{"compound": "Ba₃In₂As₂P₂", "space_group": "Cm", "method": "HSE06", "length of lattice vector a [Å]": 14.92, "b-axis length [Å]": 4.430, "c lattice constant [Å]": 10.32, "ρ [g/cm^3]": 5.064, "mean nearest-neighbor separation [Å]": 2.786, "angle between the a and c axes of the conventional cell [°]": 124.9}
{"compound": "ScHf₅", "space_group": "Cm", "system": "pressure: 1 GPa", "method": "PBEsol", "length of lattice vector a [Å]": 11.37, "b-axis length [Å]": 3.153, "c lattice constant [Å]": 7.406, "ρ [g/cm^3]": 12.06, "mean nearest-neighbor separation [Å]": 3.071, "average nearest-neighbor distance at the 12-coordinate Hf site [Å]": 3.121}
{"compound": "Au2AgSn6", "space_group": "C2/m", "method": "r2SCAN", "length of lattice vector a [Å]": 12.85, "b-axis length [Å]": 4.214, "c lattice constant [Å]": 9.760, "ρ [g/cm^3]": 9.266, "mean nearest-neighbor separation [Å]": 2.858, "angle between the a and c axes of the conventional cell [°]": 124.6}
{"compound": "Cd₅MgSe₄Te₂", "space_group": "P3m1", "system": "-0.8% uniaxial deformation along [11-20]", "method": "HSE06", "length of lattice vector a [Å]": 4.430, "c lattice constant [Å]": 21.66, "ρ [g/cm^3]": 5.250, "mean nearest-neighbor separation [Å]": 2.679, "min. Se–1NN distance [Å]": 2.577, "d_max from Se to its first coordination shell [Å]": 2.688}
{"compound": "MnFe₁₄Al", "space_group": "Cmmm", "system": "+1.5% uniaxial deformation along [001]", "method": "PBEsol", "length of lattice vector a [Å]": 5.553, "b-axis length [Å]": 7.915, "c lattice constant [Å]": 8.025, "ρ [g/cm^3]": 8.134, "mean nearest-neighbor separation [Å]": 2.412, "min. Al–1NN distance [Å]": 2.417}
{"compound": "TiSnPtSe₆", "space_group": "P3m1", "system": "+1% uniaxial deformation along [1-100]", "method": "r²SCAN+D3(BJ)", "length of lattice vector a [Å]": 3.731, "c lattice constant [Å]": 17.52, "ρ [g/cm^3]": 6.611, "mean nearest-neighbor separation [Å]": 2.592, "min. Ti–1NN distance [Å]": 2.586, "d_max from Ti to its first coordination shell [Å]": 2.602}
{"compound": "Sc₃As₂Se", "space_group": "P6₃/mmc", "system": "-3% uniaxial deformation along [0001]", "method": "r2SCAN", "length of lattice vector a [Å]": 3.900, "c lattice constant [Å]": 18.57, "ρ [g/cm^3]": 4.936, "mean nearest-neighbor separation [Å]": 2.695, "min. Se–1NN distance [Å]": 2.823, "d_max from Se to its first coordination shell [Å]": 2.823}
{"compound": "Zn₂Sn₂BiAsSb₂", "space_group": "P1", "system": "-1.2% uniaxial deformation along [001]", "method": "PBEsol", "length of lattice vector a [Å]": 6.198, "b-axis length [Å]": 6.247, "c lattice constant [Å]": 7.541, "ρ [g/cm^3]": 6.200, "mean nearest-neighbor separation [Å]": 2.573, "min. Sn–1NN distance [Å]": 2.655}
{"compound": "Pd2Pt4Ge3", "space_group": "Amm2", "system": "+2% uniaxial strain along [010]", "method": "r2SCAN", "length of lattice vector a [Å]": 3.569, "b-axis length [Å]": 11.88, "c lattice constant [Å]": 6.551, "ρ [g/cm^3]": 14.48, "mean nearest-neighbor separation [Å]": 2.496, "min. Ge–1NN distance [Å]": 2.437}
{"compound": "K₃TeO₃F₃", "space_group": "R3", "system": "(0001)-plane biaxial strain: -3%", "method": "HSE06", "length of lattice vector a [Å]": 6.103, "c lattice constant [Å]": 15.95, "ρ [g/cm^3]": 3.389, "mean nearest-neighbor separation [Å]": 2.129, "min. F–1NN distance [Å]": 2.011, "d_max from F to its first coordination shell [Å]": 2.011}
{"compound": "RbSbV2O6", "space_group": "I-42m", "system": "at 6 GPa", "method": "r2SCAN", "length of lattice vector a [Å]": 5.358, "c lattice constant [Å]": 7.712, "ρ [g/cm^3]": 6.078, "mean nearest-neighbor separation [Å]": 2.040, "min. Rb–1NN distance [Å]": 2.613, "d_max from Rb to its first coordination shell [Å]": 2.844}
{"compound": "CrIr₃", "space_group": "Pm-3m", "method": "PBEsol", "length of lattice vector a [Å]": 3.775, "ρ [g/cm^3]": 19.40, "mean nearest-neighbor separation [Å]": 2.670, "min. Cr–1NN distance [Å]": 2.670, "d_max from Cr to its first coordination shell [Å]": 2.670, "measured": "a = 3.801 Å (α', ordered Cu3Au type)"}
{"compound": "TiPtCo2", "space_group": "P21/m", "method": "r2SCAN", "length of lattice vector a [Å]": 4.716, "b-axis length [Å]": 4.274, "c lattice constant [Å]": 5.219, "ρ [g/cm^3]": 11.42, "mean nearest-neighbor separation [Å]": 2.457, "angle between the a and c axes of the conventional cell [°]": 94.00}
{"compound": "AsCl₃", "space_group": "R-3", "method": "HSE06+D3", "length of lattice vector a [Å]": 6.931, "c lattice constant [Å]": 19.86, "ρ [g/cm^3]": 2.186, "mean nearest-neighbor separation [Å]": 2.186, "min. Cl–1NN distance [Å]": 2.186, "d_max from Cl to its first coordination shell [Å]": 2.186}
{"compound": "C6H9N3S2", "space_group": "P21", "method": "HSE06+D3", "length of lattice vector a [Å]": 6.046, "b-axis length [Å]": 7.695, "c lattice constant [Å]": 10.21, "ρ [g/cm^3]": 1.310, "mean nearest-neighbor separation [Å]": 1.176, "angle between the a and c axes of the conventional cell [°]": 88.83}
{"compound": "Li₄Sr₄As₃P", "space_group": "Pm", "method": "HSE06", "length of lattice vector a [Å]": 7.575, "b-axis length [Å]": 4.469, "c lattice constant [Å]": 8.057, "ρ [g/cm^3]": 3.860, "mean nearest-neighbor separation [Å]": 2.807, "angle between the a and c axes of the conventional cell [°]": 90.17}
{"compound": "pyrite-type PbO₂", "system": "+1% uniaxial deformation along [111]", "method": "r2SCAN", "length of lattice vector a [Å]": 5.385, "ρ [g/cm^3]": 10.18, "mean nearest-neighbor separation [Å]": 2.194, "min. Pb–1NN distance [Å]": 2.189, "d_max from Pb to its first coordination shell [Å]": 2.211, "mean transverse strain ε_trans [%]": -0.289, "measured": "unstrained PbO2 (P42/mnm): density 9.4 g/cm³ (298 K)"}
{"compound": "CdZn₃SnO₆", "space_group": "R3m", "method": "r2SCAN", "length of lattice vector a [Å]": 3.390, "c lattice constant [Å]": 41.99, "ρ [g/cm^3]": 6.237, "mean nearest-neighbor separation [Å]": 2.017, "min. Sn–1NN distance [Å]": 2.030, "d_max from Sn to its first coordination shell [Å]": 2.262}
{"compound": "C₆H₇NO₃", "space_group": "P2₁/m", "method": "r²SCAN+D3(BJ)", "length of lattice vector a [Å]": 5.789, "c lattice constant [Å]": 8.729, "ρ [g/cm^3]": 1.523, "mean nearest-neighbor separation [Å]": 1.172, "angle between the a and c axes of the conventional cell [°]": 92.32, "min. O–1NN distance [Å]": 1.215}
{"compound": "C₂₀H₁₈", "space_group": "C2", "method": "HSE06+D3", "length of lattice vector a [Å]": 11.95, "b-axis length [Å]": 4.547, "c lattice constant [Å]": 13.43, "ρ [g/cm^3]": 1.263, "mean nearest-neighbor separation [Å]": 1.116, "angle between the a and c axes of the conventional cell [°]": 111.3, "measured": "a = 12.057, b = 4.742, c = 13.08 Å (single crystal, 130 K, single-crystal X-ray diffraction, on the paper's own axes)"}
{"compound": "ThCr2Si2-type SmCo₂P₂", "system": "-0.8% uniaxial deformation along [001]", "method": "PBEsol", "length of lattice vector a [Å]": 3.811, "c lattice constant [Å]": 9.546, "ρ [g/cm^3]": 7.911, "mean nearest-neighbor separation [Å]": 2.369, "min. Sm–1NN distance [Å]": 2.970, "d_max from Sm to its first coordination shell [Å]": 3.054}
{"compound": "Y3MnAl3Si2", "space_group": "P-62m", "method": "r2SCAN", "length of lattice vector a [Å]": 6.876, "c lattice constant [Å]": 4.242, "ρ [g/cm^3]": 4.385, "mean nearest-neighbor separation [Å]": 2.742}
{"compound": "C₁₀H₆O₆", "space_group": "C2/c", "method": "HSE06+D3", "length of lattice vector a [Å]": 13.10, "b-axis length [Å]": 6.612, "c lattice constant [Å]": 10.33, "ρ [g/cm^3]": 1.655, "mean nearest-neighbor separation [Å]": 1.170, "angle between the a and c axes of the conventional cell [°]": 94.72, "measured": "a = 13.226, b = 6.747, c = 10.358 Å (296 K, X-ray diffraction, on the paper's own axes)"}
{"compound": "C₈H₈BrNO₂", "space_group": "P2₁", "system": "pressure: 2 GPa", "method": "r²SCAN+D3(BJ)", "length of lattice vector a [Å]": 3.621, "b-axis length [Å]": 8.966, "c lattice constant [Å]": 11.44, "ρ [g/cm^3]": 2.087, "mean nearest-neighbor separation [Å]": 1.183, "min. N–1NN distance [Å]": 1.007, "measured": "C8H8BrNO2 (P21): a = 3.985, b = 9.108, c = 12.141 Å (single crystal, 296 K, single-crystal X-ray diffraction, on the paper's own axes)"}